Calculated properties

1. beta-SrCN2 (space group R-3m): r2SCAN formation energy -0.99 eV/atom [lab value: SrCN2 (phase not stated): formation enthalpy = -72.5 kcal/mol (298 K)]
2. MnGeAs2 (space group I-42d): r2SCAN+D4 formation energy -0.20 eV/atom
3. Gd-Ni compound GdNi (space group Cmcm): revPBE+D3 formation energy -0.39 eV/atom [lab value: formation enthalpy = -60 kJ/mol (298 K, high temperature calorimetry)]
4. indium fluoride InF3 (space group R-3c): r2SCAN formation energy -2.80 eV/atom [lab value: formation enthalpy = -1189 kJ/mol, or -3.081 eV/atom]
5. strontium magnesium tin selenide SrMgSnSe4 (space group Fdd2): vdW-DF-cx formation energy -1.11 eV/atom
6. RbTiO(PO4) (space group Pna21): revPBE formation energy -2.45 eV/atom
7. barium thulium zinc oxide BaTm2ZnO5 (space group Pnma): PBE formation energy -2.90 eV/atom
8. Hf-Sn compound Hf5Sn3 (space group P63/mcm): optB86b-vdW formation energy -0.40 eV/atom
9. uranium ruthenium silicide URu2Si2 (space group I4/mmm): BLYP formation energy -0.61 eV/atom
10. Cu3Au-type CrPt3: BEEF-vdW formation energy -0.25 eV/atom
11. zero-dimensional perovskite Cs4PbBr6: HSE06 formation energy -1.72 eV/atom
12. mixed-valence perovskite CsAuBr3: r2SCAN formation energy -1.04 eV/atom
13. Hf3Ge2 (space group P4/mbm): PBE formation energy -0.69 eV/atom
14. cotunnite (PbCl2): r2SCAN, corrected for spin-orbit coupling formation energy -1.29 eV/atom [lab value: formation enthalpy = -359.4 kJ/mol (298 K)]
15. Rb2ZrF6 (space group P-3m1): PBE formation energy -3.40 eV/atom
16. fluorite-type LaH2 (space group Fm-3m): HSE06 formation energy -0.73 eV/atom [lab value: formation enthalpy = -208 kJ/mol (roughly)]
17. defect chalcopyrite CdGa2S4 (space group I-4): r2SCAN+rVV10 formation energy -0.84 eV/atom
18. CsInCl3 (space group I4/m): MS2 formation energy -1.56 eV/atom
19. calcium copper oxide Ca2CuO3 (space group Immm): r2SCAN+rVV10 formation energy -2.47 eV/atom
20. tetragonal V5Si3: RPBE formation energy -0.57 eV/atom [lab value: formation enthalpy = -401.7 kJ/mol]
21. L12 PdAu3: optB86b-vdW formation energy -0.07 eV/atom [lab value: PdAu3 (alloy, Fm-3m): formation enthalpy = -32 kJ/mol (298 K, direct reaction calorimetry)]
22. cubic Laves phase LuAl2 (space group Fd-3m): r2SCAN formation energy -0.54 eV/atom
23. inverse Heusler Fe2CoSi (space group F-43m): r2SCAN+D3 formation energy -0.35 eV/atom
24. potassium silicide K4Si23 (space group Pm-3n): rev-vdW-DF2 formation energy -0.04 eV/atom